SevenNet-l3i5 (machine-learned potential) run on FeB-type hafnium monosilicide(100) surface, 6.8 Å thick layer finished: surface energy = 2.28 J/m2
DFT (PBEsol) run on BiSbSe2Te (R3m), atomically thin sheet, 2L finished: electron affinity = 4.83 eV
DFT (PBEsol) run on YSc4Al3N8 (Pm) finished: formation energy = -1.65 eV/atom
DFT (PBE) run on MgZn2O3 (P3m1), (11-20) surface, 8.0 Å film finished: ionization energy = 5.59 eV
HSE06@PBE run on HfPt2S6 (P-31m), sheet, 1 layer finished: calculated band gap = 2.42 eV
PET-MAD-S 1.6 (machine-learned potential) run on AuBe (P2_13), neutral Be_Au, supercell size: 32 atoms, chemical potential limit: Be-rich finished: formation energy = 0.66 eV
DFT (PBEsol) run on rutile SnO2 (P42/mnm), neutral Sn vacancy, 24-atom cell finished: mean outward shift of the defect site's first shell of neighbours = 0.086 Å, largest shift of a host atom = 0.099 Å
PBEsol0 run on Al3PAs2 (P3m1), S_P, substitution level 1/4 finished: calculated widest gap near the Fermi level = 1.613 eV, calculated gap between filled and empty levels = 0.000 eV
DFT (PBE) run on Hg2Zn3Te2SSe2 (Cm) finished: mean distance from Te to its 4 nearest neighbours = 2.732 Å
rigid-ion Morse (force field) run on MgSiO3 (C2/m) (remark: without LO-TO splitting) finished: highest zone-center phonon frequency = 924 cm-1; vs experimental value: MgSiO3 (R-3): highest zone-centre phonon 802 cm⁻¹ (powder, 293 K, Raman spectroscopy)
DFT-LDA run on HfSn2Se6 (C2/m), sheet, 1 layer finished: electron affinity = 5.86 eV
rVV10 run on SnHgSeTe (Pm), As_Se (next to 1 Hg and 5 Sn), 12.5% As doping, -1.6% biaxial strain in the (100) plane ({100} in the parent tetragonal cell) finished: lattice constant a = 4.432 Å, lattice constant b = 4.261 Å, lattice constant c = 12.33 Å, mean distance from the doped site to its 6 nearest neighbours = 2.964 Å, change in volume per atom = 0.306 %
rev-vdW-DF2 run on SnBiSbTe4 (R3m), neutral V_Sn, supercell of 28 atoms finished: mean outward shift of the defect site's first shell of neighbours = -0.062 Å, largest shift of a host atom = 0.291 Å
DFT (PBE) run on Ba2YCu3O8 (P4/mmm) finished: density of states within about 0.4 eV of the Fermi level = 0.506 states/eV per atom
HSE06@PBE run on beta-silicon nitride finished: calculated smallest direct gap = 5.952 eV; vs experimental value: Si3N4 (c (cubic), Fd-3m): band gap 4.8 eV
DFT (PBEsol) run on SnSiO4 (P-421m), N substituting for O (4-fold site), 12.5% N (remark: doubtful) finished: largest spin moment on one atom = 0.472 μB
PET-OMAD-S (machine-learned potential) run on tetragonal tungsten(VI) oxide (P4/nmm), Ta_W, -1% biaxial strain in the (001) plane, 1/8 doping finished: substitution energy = -0.78 eV
vdW-DF-C09 run on GeSSe (P3m1), P_S (site 1 of 2), 12.5% P doping finished: density of states within about 0.4 eV of the Fermi level = 0.283 states/eV per atom
DFT (PBE) run on ordered Cd0.5Hg0.5Br2 (P-4m2), Ag_Cd, +2% biaxial strain in the (001) plane, 1/4 doping (remark: doubtful: it includes the strain energy of another functional's geometry) finished: substitution energy = 2.50 eV
r²SCAN+rVV10 run on tantalum disulfide (R-3m), atomically thin sheet, 5L finished: work function = 5.18 eV; vs experimental value: TaS2 (P63/mmc): work function 5.6 eV
r²SCAN+SOC run on ordered Zr0.5Ti0.5Sn (Pmn2_1) finished: density of states within about 0.4 eV of the Fermi level = 0.494 states/eV per atom
DFT (PBE) run on CoNiAl2(001) surface (P2_1), 4.6 Å thick layer (remark: doubtful: it includes the strain energy of another functional's geometry) finished: surface energy = 1.83 J/m2
DFT (PBEsol) run on Fe2PtNi (Pmmm), (110) surface, 8.5 Å film finished: surface energy = 2.23 J/m2
SevenNet-0 (machine-learned potential) run on Al6P3As2Sb (C2) finished: bulk modulus = 79 GPa